Computed values

SnGe3O8 [P2/m, #10]; r2SCAN (remark: without LO-TO splitting); highest phonon wavenumber at q = 0 (without LO–TO splitting) 830 1/cm
Ba-Ca-Ni compound BaCaNi [P21/m, #11], uniaxially strained by -1% along [100]; r2SCAN (remark: without LO-TO splitting); highest phonon wavenumber at q = 0 (without LO–TO splitting) 180 1/cm
Hf-Co compound Hf2Co [I4/mcm, #140]; PET-OMat-S (machine-learned potential) (remark: without LO-TO splitting); highest phonon wavenumber at q = 0 (without LO–TO splitting) 205 1/cm
cesium zinc bismuth arsenide (CsZn4BiAs2) [P4/mmm, #123]; r2SCAN (remark: without LO-TO splitting); highest phonon wavenumber at q = 0 (without LO–TO splitting) 215 1/cm
HfSe2I2 [C2/m, #12]; HSE06+D3 (remark: without LO-TO splitting); highest phonon wavenumber at q = 0 (without LO–TO splitting) 330 1/cm
B2 MgAu; HSE06 (remark: without LO-TO splitting); highest phonon wavenumber at q = 0 (without LO–TO splitting) 197 1/cm
In3Ga2AlP6 [P3m1]; PET-MAD-S 1.6 (machine-learned potential) (remark: without LO-TO splitting); highest phonon wavenumber at q = 0 (without LO–TO splitting) 442 1/cm
Ta-Ti-Al compound Ta2TiAl9 [Fmmm, #69]; MACE-MPA-0 (machine-learned potential) (remark: without LO-TO splitting); highest phonon wavenumber at q = 0 (without LO–TO splitting) 373 1/cm
barium strontium lead sulfide (Ba3SrPb2S8) [C2, #5]; PBEsol (remark: without LO-TO splitting); highest phonon wavenumber at q = 0 (without LO–TO splitting) 301 1/cm
Ba2SeH2 [I4/mmm, #139], -1% (100) biaxial strain; HISS (remark: without LO-TO splitting); highest phonon wavenumber at q = 0 (without LO–TO splitting) 896 1/cm
AuCN [P6mm, #183]; r2SCAN+D3(BJ) (remark: without LO-TO splitting); highest phonon wavenumber at q = 0 (without LO–TO splitting) 2308 1/cm; vs measured: highest zone-centre phonon = 2236 cm⁻¹ (powder, infrared spectroscopy)
CsZnAs [P4/nmm]; PBEsol (remark: without LO-TO splitting); highest phonon wavenumber at q = 0 (without LO–TO splitting) 201 1/cm
Zn4SSe3 [P3m1], at 6 GPa; Stillinger-Weber (force field) (remark: without LO-TO splitting); highest phonon wavenumber at q = 0 (without LO–TO splitting) 468 1/cm
orthorhombic GeS [Pnma], +4.5% shear strain between [010] and [100]; LDA (remark: doubtful: it relaxed to a cell whose proportions differ from the given one's by over 8%; without LO-TO splitting); highest phonon wavenumber at q = 0 (without LO–TO splitting) 316 1/cm
Cu2ZnGeS3Te [Cm]; r2SCAN (remark: without LO-TO splitting); highest phonon wavenumber at q = 0 (without LO–TO splitting) 351 1/cm
SrC2-I; PBEsol (remark: without LO-TO splitting); highest phonon wavenumber at q = 0 (without LO–TO splitting) 1865 1/cm; vs measured: highest zone-centre phonon = 1852 cm⁻¹ (Raman)
La-Rh-Ga compound LaRhGa3 [I4mm, #107]; r2SCAN (remark: without LO-TO splitting); highest phonon wavenumber at q = 0 (without LO–TO splitting) 231 1/cm
Al3P2As [I-4m2, #119]; GFN1-xTB (tight binding) (remark: without LO-TO splitting); highest phonon wavenumber at q = 0 (without LO–TO splitting) 406 1/cm
AcSCl [F-43m, #216], -0.5% (111) biaxial strain; HSE06 (remark: without LO-TO splitting); highest phonon wavenumber at q = 0 (without LO–TO splitting) 222 1/cm
tungsten indium oxide (WInO4) [Cmmm, #65]; HSE06 (remark: without LO-TO splitting); highest phonon wavenumber at q = 0 (without LO–TO splitting) 841 1/cm
Ta-Ti-Rh compound Ta3TiRh4 [I4/mmm, #139]; HSE12s (remark: without LO-TO splitting); highest phonon wavenumber at q = 0 (without LO–TO splitting) 262 1/cm
BaAu2HfSe3S [P1]; r2SCAN (remark: without LO-TO splitting); highest phonon wavenumber at q = 0 (without LO–TO splitting) 346 1/cm
Ta-Mo compound Ta3Mo2 [I4/mmm, #139]; r2SCAN (remark: without LO-TO splitting); highest phonon wavenumber at q = 0 (without LO–TO splitting) 233 1/cm
magnesium zinc oxide (Mg3Zn2O5) [R-3m, #166]; rigid-ion Morse (force field) (remark: without LO-TO splitting); highest phonon wavenumber at q = 0 (without LO–TO splitting) 722 1/cm
Cu2BeBrCl3 [Cm, #8]; PET-OMat-S (machine-learned potential) (remark: without LO-TO splitting); highest phonon wavenumber at q = 0 (without LO–TO splitting) 522 1/cm
TiBr2 [R3m]; HSE06+D3 (remark: without LO-TO splitting); highest phonon wavenumber at q = 0 (without LO–TO splitting) 340 1/cm
vanadium cobalt germanide (VCoGe) [P63/mmc, #194], -2.4% (0001) biaxial strain; PET-OMAD-S (machine-learned potential) (remark: without LO-TO splitting); highest phonon wavenumber at q = 0 (without LO–TO splitting) 338 1/cm
InGeAlTe3 [P3m1, #156]; PBEsol (remark: without LO-TO splitting); highest phonon wavenumber at q = 0 (without LO–TO splitting) 254 1/cm
Hg2Pb4Se2TeS3 [C2, #5]; PBEsol (remark: without LO-TO splitting); highest phonon wavenumber at q = 0 (without LO–TO splitting) 235 1/cm
cadmium mercury zinc telluride (CdHgZn4Te6) [P3m1, #156]; PET-OMat-S+D3(BJ) (machine-learned potential) (remark: without LO-TO splitting); highest phonon wavenumber at q = 0 (without LO–TO splitting) 193 1/cm
Pd-In compound Pd3In [Pm-3m, #221], +0.75% (111) biaxial strain; HSE06 (remark: without LO-TO splitting); highest phonon wavenumber at q = 0 (without LO–TO splitting) 191 1/cm
CeCoGe3 [I4mm]; PBEsol (remark: without LO-TO splitting); highest phonon wavenumber at q = 0 (without LO–TO splitting) 312 1/cm